r2SCAN run on amorphous InGaZnO₄ cooled from the melt at 270 K/ps, O atom (bonded to 1 Ga and 3 Zn at 1.91 to 2.12 Å), pristine structure from quench run 2 (remark: such values missed their lab check; a learned potential made the glass) finished: ¹⁷O quadrupolar coupling constant C_Q = 2.94 MHz, electric field gradient asymmetry parameter = 0.80
r2SCAN run on Mo in Im-3m, in tension along [100], other stresses relaxed (remark: this method missed its lab check) finished: ideal tensile strength (first maximum of the true stress) = 31.5 GPa, normalised ideal strength σ_id/E = 0.078
RPBE//rev-vdW-DF2 run on AlClF2 adsorbed on Al/Ni-terminated NiAl(110) (remark: the same calculation in rev-vdW-DF2 missed its lab check) finished: binding energy to the surface (negative if bound) = -1.16 eV, formation energy taking Al(s), HCl(g), HF(g) and H₂(g) as the reference states = -4.47 eV
rev-vdW-DF2 run on AlI adsorbed on the Al/Co termination of CoAl(110) (remark: this method missed its lab check on binding energies) finished: Gibbs adsorption energy within the harmonic approximation at 200 °C and 10 Pa = -1.83 eV, Gibbs adsorption energy within the harmonic approximation at 300 °C and 10 Pa = -1.58 eV, Gibbs adsorption energy within the harmonic approximation at 400 °C and 10 Pa = -1.34 eV
r²SCAN+rVV10//rev-vdW-DF2 run on the reaction Ru(chd)* → Ru* + chd* on Ru(10-15), chd: 1,3-cyclohexadiene (remark: the same calculation in rev-vdW-DF2 missed its lab check) finished: activation energy from the adsorbed reactant = 0.64 eV
r²SCAN+rVV10 run on hydroxylated α-cristobalite SiO₂(101) surface with a single-silanol density of 4.9 OH/nm², etch step (*O)3Si(OH) + HF(g) → (*O)3SiF + H2O(g) (HF replacing OH, with a neighbouring group of the surface as the proton's relay), periodic surface cell, 1.63 nm² in area (remark: this method missed its lab check on barriers) finished: activation energy from the adsorbed state = 1.75 eV, transition state energy with respect to the separated reactants = 1.03 eV, barrier for the reverse step, starting from the adsorbed products = 1.56 eV
PBE0-D3(BJ)//ωB97X-D3(BJ) run on gaseous Hf(SH)3, name: tris(sulfanyl)hafnium (remark: not checked against measurements) finished: vertical IE = 7.33 eV, ionization energy (adiabatic) = 6.93 eV, vertical electron affinity = 1.04 eV, adiabatic electron affinity (anion optimises to a rearranged structure) = 3.43 eV, VDE of the rearranged anion = 4.42 eV
r²SCAN+rVV10 run on H/Ge(110) surface, H-covered everywhere but the reaction site, reaction Ga(CH3)3(g) → Ga(CH3)2* + CH3* (dissociative adsorption) at two bonded surface atoms (bare Ge and bare Ge), slab model with a 1.36 nm² lateral cell (remark: not checked against measurements) finished: adsorption energy of the reactant before it reacts (negative values mean binding) = -0.65 eV, energy change on going from the separated reactants to the product = -2.10 eV
DD-RSH-CAM run on hafnon (HfSiO₄), W interstitial (Wᵢ) (remark: a lower state may be missing; spin-orbit coupling matters here, and is left out; less sure for a partly filled d or f shell; an unsure finite-size correction; this method missed its lab check) finished: ε(6+/5+) − E_v = 2.33 eV, E_c − ε(6+/5+) = 6.53 eV
transition-state theory on rev-vdW-DF2//r²SCAN+rVV10 run on amorphous Si3N4 with 4.3 NH2 and 4.3 NH per nm², reaction N-H* + Hf(NMe2)4 → N-Hf(NMe2)3* + HNMe2 (Hf(NMe2)4 = tetrakis(dimethylamido)hafnium) at a full inhibitor layer of pivalic acid (bound by tBuCOOH + NH2* → C5H9O2* + NH3; 3.4 per nm²), less one molecule per cell,, 1.16 nm² cell, gas at 10 Pa (remark: not checked against measurements; its edge-sharing tetrahedra may be unusually reactive; one patch of a glass that a learned potential made; the slab has a lower form; with estimated vibrations) finished: base-10 logarithm of the per-site net rate in s⁻¹ at 150 °C, assuming no competing reactions = -31.3, base-10 logarithm of the per-site net rate in s⁻¹ at 250 °C, assuming no competing reactions = -26.6, base-10 logarithm of the per-site net rate in s⁻¹ at 350 °C, assuming no competing reactions = -23.4
CCSD(T)//PBE0-D3(BJ) run on gas-phase reaction AlH(N(CH3)2)2 → AlH(N(CH3)2) + N(CH3)2 (remark: not checked against measurements) finished: enthalpy change for the reaction at 298 K = 386.0 kJ/mol
harmonic transition-state theory on rev-vdW-DF2 run on breakdown of CHCHC already adsorbed on Hf/N-terminated HfN(100) into CHC* and CH* (remark: this method missed its lab check on barriers; the program warned about an electronic state) finished: log10 k_f(200 °C) in s⁻¹ = -6.2, log10 k_f(300 °C) in s⁻¹ = -2.7, log10 k_f(400 °C) in s⁻¹ = -0.3, log10(k_rev/s⁻¹) at 300 °C, per site at unit coverages = 4.4
PBE0-D3(BJ)//ωB97X-D3(BJ) run on the gas-phase dissociative ionization e⁻ + InH2Me → InHMe + H⁺ + 2 e⁻ (remark: not checked against measurements) finished: thermochemical onset at 0 K = 16.54 eV
r2SCAN run on amorphous Ga-Zn mixed oxide with a molar Ga-to-Zn ratio of 1:5, H atom (neighbours Ga at 1.70 Å (which has 3 O), Ga at 1.73 Å (3 O); nearest O at 2.65 and 2.68 Å) at an O vacancy holding one H (charge 0; as H on metal; the missing O was bonded to 2 Ga and 1 Zn; nearest metals Ga at 1.9 Å, Ga at 2.0 Å, Ga at 2.5 Å, Zn at 2.5 Å and Zn at 3.1 Å) (remark: a learned potential made the glass; this form is never the stable one in HSE06) finished: s-orbital spin population in the atom's PAW sphere = 0.006 electrons
PBEsol on r²SCAN geometries run on Ta₂C in No. 164, Al dissolved, rich conditions defined by equilibrium with the elemental solids or by vacancy formation energies falling to zero, other intermetallic or compound phases disregarded (remark: not checked against measurements) finished: Ta-rich equilibrium activation enthalpy of interstitial diffusion, with its most stable site as the zero of energy = 6.95 eV, C-rich equilibrium activation enthalpy of interstitial diffusion, with its most stable site as the zero of energy = 7.95 eV
LC-ωPBE-D3(BJ)/SMD//B3LYP-D4 run on oxidative attack of H₂O₂ on the Si–Ge bond of the Si(GeH₃)₃–GeH₃ cluster model of SiGe in water, stepwise oxidation mechanism, 3 additional explicit waters, etchant concentration 1 mol/L (remark: this method missed its lab check; the change with temperature is unreliable; ωB97M-V's barriers for Ge and SiGe are far above those from measured etch rates) finished: log10(k_Eyring/s⁻¹) per bond at 80 °C with 1 mol/L etchant = -11.8
rev-vdW-DF2//r²SCAN+rVV10 run on Cl-covered GaAs(110) at a coverage of 4.4 Cl atoms/nm², starting from the clean surface, reaction 1/2 Cl2(g) → Cl(surface), periodic surface cell, 1.35 nm² in area (remark: r2SCAN+rVV10 missed its lab check on metals; a rebuilt layer, which a real surface needn't reach) finished: mean differential reaction energy over the range from zero to this coverage = -1.75 eV, mean ΔE_rxn from 3.0 nm⁻² up to this coverage = -1.80 eV
ωB97M-V//ωB97X-D3(BJ) run on gas-phase fragmentation of the VOCl₂⁻ anion to O⁻ and neutral VCl₂ (remark: not checked against measurements; unsure, as CCSD(T) disagrees) finished: dissociation energy at 0 K = 6.99 eV
PBEsol on r²SCAN+rVV10 geometries run on a free-standing (001) film of 5 cation layers cut from β (C2/m) Ga2O3, indexed on a 12.2 × 3.0 × 5.8 Å cell, bare (remark: not checked against measurements) finished: surface energy γ (mean of both faces) = 1.41 J/m^2, energy relative to the bulk β (C2/m) phase = 327.8 meV per cation, absolute electrostatic potential energy difference between the vacuum regions on either side of the slab = 0.12 eV
HSE06-D3(BJ)//r²SCAN+rVV10 run on a-TiO₂ with an OH site density of 4.1 sites/nm², reaction [C2H5O]* + MoO2Cl2 → Cl* + [C2H5O]MoO2Cl at a full inhibitor layer of ethanol (bound by EtOH + OH* → C2H5O* + H2O; 4.1 per nm²), less one molecule per cell,, 1.46 nm² of surface per supercell (remark: not checked against measurements; in the adsorbed product the ligand only bridges to the surface; one patch of a glass that a learned potential made) finished: energy of the adsorbed products relative to the separated reactants = -1.55 eV
r2SCAN run on In₂O₃ in the amorphous state, In atom (bonded to 4 O; to 5 O without the defect; 2.64 Å from the defect) at an O vacancy (charge +2; the missing O was bonded to 3 In; nearest metals In at 2.2 Å, In at 2.6 Å, In at 2.7 Å, In at 3.4 Å and In at 3.7 Å) (remark: not checked against measurements; a learned potential made the glass; includes a lasting rearrangement of the glass; without the cell's charged background, about 0.2 eV higher per unit of positive charge; with the core hole its sign may differ) finished: initial-state contribution to the In 1s binding energy shift from the average over In atoms in the defect-free film = 0.38 eV, initial-state chemical shift of the In 1s XPS binding energy from the same atom's defect-free value = 0.31 eV
r2SCAN run on amorphous mixed oxide of indium, gallium and zinc in the atomic proportions 2:1:2, In atom (neighbours O at 2.08, 2.10, 2.23, 2.30, 2.33 and 2.52 Å; nearest metal Zn at 3.13 Å; 3.67 Å from the defect) at an O vacancy (charge +1; the missing O was bonded to 2 In and 2 Zn; nearest metals In at 2.3 Å, In at 2.3 Å, Zn at 2.7 Å, Zn at 3.1 Å and In at 3.7 Å) (remark: not checked against measurements; a learned potential made the glass; it may ionize in a larger cell; this method's Ga and In couplings were 30 to 70% too small in two measured radicals; the isotropic part lacks core polarization; this form is never the stable one in HSE06) finished: ¹¹⁵In isotropic hyperfine coupling constant = 177 MHz, ¹¹⁵In A-tensor principal value (smallest by absolute value) = 175 MHz, ¹¹⁵In hyperfine interaction along the principal axis of second-strongest coupling = 176 MHz, largest-magnitude principal value of the ¹¹⁵In hyperfine tensor = 179 MHz
r²SCAN+rVV10 run on initially bare W(110), after adsorbing 4.7 H per nm², reaction 1/2 H2(g) → H(surface), 0.85 nm² cell (remark: this method missed its lab check) finished: mean differential reaction energy over the range from zero to this coverage = -0.87 eV, mean ΔE_rxn from 3.5 nm⁻² up to this coverage = -0.84 eV
HSE06 (relaxed in HSE06) run on interstitial O in non-crystalline In-Ga oxide of metal ratio In:Ga = 2:1, at a site where it rests at charge 0 as a peroxide ion, with O bonded to Ga at 2.14 Å, In at 2.24 Å, In at 2.44 Å, and O bonded to Ga at 2.05 Å, In at 2.23 Å, In at 2.40 Å, In at 2.63 Å (remark: a learned potential made the glass; not checked against measurements, and a related check on crystals missed; the RPA puts such levels lower in energy; one site in one model) finished: E_c − ε(0/2-) = 1.25 eV
ωB97X-D3(BJ) run on transition state of the gas-phase silylation WH2Cp2 + Si2H6 → WH(SiH3)Cp2 + SiH4, singlet-state reaction finished: r(W–H) for the bond being broken = 1.73 angstrom, order of the breaking tungsten-hydrogen bond from Mayer analysis = 0.55, length of the breaking Si–Si bond = 2.72 angstrom, Mayer bond order of the breaking Si-Si bond = 0.59, W···Si separation in the nascent bond = 2.72 angstrom, Mayer bond order between the bond-forming W and Si atoms = 0.64
HSE06 on r²SCAN geometries run on amorphous mixed oxide of indium, gallium and zinc in the atomic proportions 1:3:2, Ga atom (bonded to 5 O; to 4 O without the defect; 3.05 Å from the defect) at interstitial H (charge -1; as a hydroxyl; nearest metals Ga at 2.4 Å, Ga at 2.4 Å, In at 2.6 Å, In at 2.6 Å and Ga at 3.0 Å) (remark: such values missed their lab check; a learned potential made the glass; it may ionize in a larger cell; metals trap two of the electrons, and in HSE06 such forms are almost never as stable as charge +1) finished: NQCC C_Q for Ga-71 = 22.5 MHz
PBEsol run on CrB-type HfAl in Cmcm, r2SCAN structure, axes a < c < b finished: ρλ along the a axis at constant λ = 7.09 ×10⁻¹⁶ Ω m², ρ₀λ product along b (constant mean free path approximation) = 21.6 ×10⁻¹⁶ Ω m², ρ₀λ product along c (constant mean free path approximation) = 20.2 ×10⁻¹⁶ Ω m², product of bulk resistivity and electron mean free path ρ_0λ (constant λ, conductivity averaged over directions) = 12.7 ×10⁻¹⁶ Ω m²
HSE06 run on wurtzite AlN co-doped with Li (4.17% of cation sites) and P (4.17% of cation sites), relaxed lattice parameters and positions (zero stress), one Al₄₄Li₂P₂N₄₈ SQS, no configurational averaging (remark: not checked against measurements) finished: lattice parameter a = 3.099 angstrom, lattice constant c = 4.960 angstrom
PBEsol on rescaled r²SCAN geometries (VASP) run on GaSb in No. 216, Si_Sb at the (110) APB, charge state -1, relative to its bulk site (remark: not checked against measurements) finished: segregation energy at a site with 3 gallium and 1 antimony neighbours, 1.2 Å from the fault centre = -0.111 eV, E_site at d = 3.2 Å from the fault center (next to 4 Ga) = 0.020 eV
RPBE run on L21 Ni₂HfAl finished: lattice parameter a = 6.1457 angstrom [lab value: a = 6.08 Å]
PBEsol run on α-PbO₂-type TiO₂ supercell of 8 formula units with 4 Ti replaced by In and another 4 by Ta, most stable of the configurations tested, unstressed (remark: the same calculation in r2SCAN+rVV10 missed its lab check; these methods wrongly put other TiO2 phases below rutile; the α-PbO2-type cell's phonons weren't tested) finished: ΔE vs. rutile = -130.5 meV per formula unit
rev-vdW-DF2 run on adlayer of acac on Si-terminated NiSi2(111), 1.15 nm² cell, acac: acetylacetonate (remark: not checked against measurements) finished: average formation energy ΔE_form per adsorbed species at 0.9 adsorbates/nm², with gaseous CH₄, H₂O and H₂ as references = 4.03 eV, average formation energy ΔE_form per adsorbed species at 1.7 adsorbates/nm², with gaseous CH₄, H₂O and H₂ as references = 4.06 eV, average formation energy ΔE_form per adsorbed species at 2.6 adsorbates/nm², with gaseous CH₄, H₂O and H₂ as references = 4.24 eV, average formation energy ΔE_form per adsorbed species at 3.5 adsorbates/nm², with gaseous CH₄, H₂O and H₂ as references = 4.39 eV, average formation energy ΔE_form per adsorbed species at 4.3 adsorbates/nm², with gaseous CH₄, H₂O and H₂ as references = 4.45 eV, average formation energy ΔE_form per adsorbed species at 5.2 adsorbates/nm², with gaseous CH₄, H₂O and H₂ as references = 4.64 eV